CdZn₃O₄ [P3m1, No. 156], neutral missing oxygen atom (site 3 of 4), 32 atoms per supercell / LDA / average nearest-neighbor outward relaxation at the defect site -0.175 Å / max. displacement of host atoms 0.298 Å
CdCl2-type CoCl₂ / vdW-DF-cx / average volume per atom 19.8 Å³/atom; vs experimental value: volume = 21.09 Å³/atom (diffraction)
Sc₄AlN₅(100) surface [C2/m, No. 12], 9.1 Å thick / LDA (remark: doubtful: it includes the strain energy of another functional's geometry) / E_surf 3.67 J m-2
LuBiAl₂O₆ [R3, No. 146] / LDA / average electron effective mass 0.45 m₀
monoclinic HfO2 [P21/c], (010) surface, 10.4 Å film / HSE06@PBE / calculated band-gap energy 3.29 eV; vs experimental value: bulk HfO2 (monoclinic, P21/c): band gap = 5.7 eV
Cu [Fm-3m], (110) surface, 6.2 Å film / PBE / DOS near EF (about ±0.2 eV) 0.282 states/eV per atom
GaBNSb [Pmn2₁, No. 31] / PBEsol / DOS near EF (about ±0.4 eV) 0.112 states/eV per atom
TiSnS₂Se₂ [P3m1, No. 156], phosphorus replacing sulfur (site 2 of 2), dopant: P, 12.5% / PBE+D3(BJ) / unit cell dimension a 3.601 Å / lattice constant c 11.50 Å / mean dopant-site bond length (CN = 3) 2.566 Å / relative change in mean atomic volume -2.153 %
TiBrCl [P4/nmm, No. 129] / LDA / direction-averaged hole mass mh (harmonic mean) 1.725 m₀ / elastic stiffness coefficient c11 50.63 GPa / elastic stiffness coefficient c12 136.2 GPa / elastic stiffness coefficient c13 12.57 GPa / elastic stiffness coefficient c33 173.8 GPa / elastic stiffness coefficient c44 13.44 GPa
SrNi2Ge2 [I4/mmm], (101) surface, 7.7 Å film / r2SCAN+rVV10 (remark: doubtful: it includes the strain energy of another functional's geometry) / E_surf 1.24 J m-2
2H-SnS2 [P-3m1], sheet, 2 layers / r2SCAN / calculated band-gap energy 1.83 eV; vs experimental value: SnS2 (P-3m1): band gap = 2.27 eV (monolayer)
ferruccite (NaBF₄) / PBEsol / unit cell dimension a 6.840 Å / unit cell dimension b 6.163 Å / lattice constant c 6.853 Å; vs experimental value: a = 6.837, b = 6.262, c = 6.792 Å (diffraction, on the paper's own axes)
HfTiS2Se2 [Pm], sheet, 3 layers / LDA / calculated band-gap energy 0.00 eV
CuAl2S4 [R3m], sheet, 1 layer / vdW-DF-cx (remark: doubtful) / E_vac − EF 6.91 eV
LaMnSi₂(001) surface [Cmcm, No. 63], 4.0 Å thick / PBEsol / mean NN distance 2.542 Å / z_max − z_min of the slab's atomic positions 2.131 Å / minimum atomic pair distance r_min 2.374 Å
Ca4BiSbO [I4mm] / revPBE+D3(BJ) / calculated band-gap energy 0.84 eV